Computed values

compound & symmetry & case & measured & functional & remark & result \\
\hline
Sc2HfZr2Co2 & P1 & +2% uniaxial strain along [100], other dimensions held & - & HSE06 & doubtful: the average over energy may be far from the value at the Fermi level itself, and can even change the other way & mean density of states in a window of roughly ±0.4 eV centred on E_F 0.834 states/eV per atom \\
tetragonal MnCu4Hg5 & P4/mmm & -1.2% (001) biaxial strain & - & r²SCAN & - & mean density of states in a window of roughly ±0.2 eV centred on E_F 0.288 states/eV per atom; spin polarization near E_F -9.52 %; largest atomic spin magnetic moment 4.119 μ_B; average in-plane stress (tensile positive) -1.425 GPa \\
C15 TaCo2 & Fd-3m & - & - & PBEsol+SOC & - & magnetic moment 0.22 μ_B/atom \\
orthorhombic CdHg4Se3STe & C2221 & -1% (010) biaxial strain & - & PBEsol & - & volume 28.9 Å^3/atom \\
monoclinic Ta3NbN5 & Cm & - & - & OFR2 & doubtful: it includes the strain energy of another functional's geometry & heat of formation -1.32 eV atom⁻¹ \\
IrCo4Ni3 & C2/m & - & - & SOGGA & doubtful: it includes the strain energy of another functional's geometry & heat of formation 0.05 eV atom⁻¹ \\
MnNi7 & I4/mmm & - & - & MEAM (force field) & - & Voigt–Reuss–Hill shear modulus 81.86 GPa; Young's modulus (Voigt–Reuss–Hill average) 213.7 GPa; elastic constant C11 250.9 GPa; elastic constant C12 147.5 GPa; elastic constant C13 148.7 GPa; elastic constant C33 252.2 GPa \\
CsCoS2 & Immm & -2.25% biaxial strain in the (100) plane & - & HSE06 & doubtful: the run may have ended in a false, metastable or unconverged electronic or spin state & largest atomic spin magnetic moment 1.289 μ_B \\
CaLaMn4Ge4 & P4/mmm & - & - & PET-OMat-S (machine-learned potential) & - & volume 17.8 Å^3/atom \\
monoclinic LiCu2TaSeS3 & C2 & - & - & MACE-MPA-0 (machine-learned potential) & - & volume 24.4 Å^3/atom \\
V2MoO8 & Cmm2 & +1% biaxial strain in the (010) plane & unstrained V2MoO8 (Cmm2): volume = 13.18 Å³/atom (diffraction) & PBEsol & - & volume 13.0 Å^3/atom \\
tetragonal CsLi2Br3 & P-4m2 & - & - & LDA & - & electron band mass 0.33 m_0 \\
tetragonal SiO2 & I41/amd & - & SiO2 (P3221): volume = 12.57 Å³/atom (diffraction) & PBEsol & - & volume 20.1 Å^3/atom \\
monoclinic Mg3CdZnSeTe4 & Cm & - & - & DD-RSH-CAM & - & computed electronic band gap 2.67 eV \\
rhombohedral SrNiF6 & R-3 & - & - & HSE06 & - & incompressibility 16 GPa \\
Ba2Al2O5 & P4/mmm & - & - & PBEsol & doubtful & harmonic mean of the directional hole effective masses 0.960 m_0 \\
FeBr4 & I-42m & - & - & HSE06+D3(BJ) & - & largest atomic spin magnetic moment 3.790 μ_B \\
NbOI2 & C2/m & - & - & r2SCAN+D3(BJ) & - & volume 27.0 Å^3/atom \\
NbHfB2 & Amm2 & on the lattice of NbMoB2 & - & r²SCAN & - & mean density of states in a window of roughly ±0.2 eV centred on E_F 0.316 states/eV per atom; average electron speed at the Fermi level 5.606 10⁵ m/s \\
tetragonal UAu2Si2 & I4/mmm & - & - & PBEsol & - & volume 17.8 Å^3/atom \\
Sn2S3Se & - & 2D sheet & - & HSEsol & - & ionization potential 6.89 eV \\
Sc6PtSe2 & P-62m & - & - & LDA & doubtful: it includes the strain energy of another functional's geometry & heat of formation -1.07 eV atom⁻¹ \\
orthorhombic Sr12Ag2TlIn & Cmmm & - & - & HSE06 & doubtful: it includes the strain energy of another functional's geometry & heat of formation -0.18 eV atom⁻¹ \\
C20H18 & C2 & +3.6% biaxial strain in the (001) plane & - & SCC-DFTB+LJ (tight binding) & - & computed lowest direct bandgap 3.729 eV \\
tetragonal NiCu3Al & I4mm & - & - & PBEsol & - & volume 11.6 Å^3/atom \\
trigonal ScBi3Sb2Te9 & P3m1 & +0.5% [11-20] uniaxial strain & - & SevenNet-l3i5+D3(BJ) (machine-learned potential) & - & volume 32.1 Å^3/atom \\
tetragonal Hf3Ni4 & I4/mmm & - & - & r2SCAN+rVV10 & - & mean density of states in a window of roughly ±0.2 eV centred on E_F 0.894 states/eV per atom \\
tetragonal Ba2Zn7Cd & P-4m2 & - & - & PET-OMat-S (machine-learned potential) & doubtful: it relaxed to a cell whose proportions differ from the given one's by over 8% & volume 23.6 Å^3/atom \\
trigonal Zr3S4Te2 & P3m1 & at 1.5 GPa & - & r2SCAN+D3(BJ) & - & computed electronic band gap 0.00 eV \\
Pb2MgSTeSe & Cm & - & - & rVV10 & - & computed electronic band gap 0.39 eV \\
tetragonal Fe2CrCSn & P4/mmm & +2% (001) biaxial strain & - & rVV10 & - & volume 12.5 Å^3/atom \\
tetragonal Ta8Ru3Zn & P4/mmm & - & - & r²SCAN & - & lowest optical-branch frequency at the BZ center (negative for an imaginary mode) 44.54 cm^-1 \\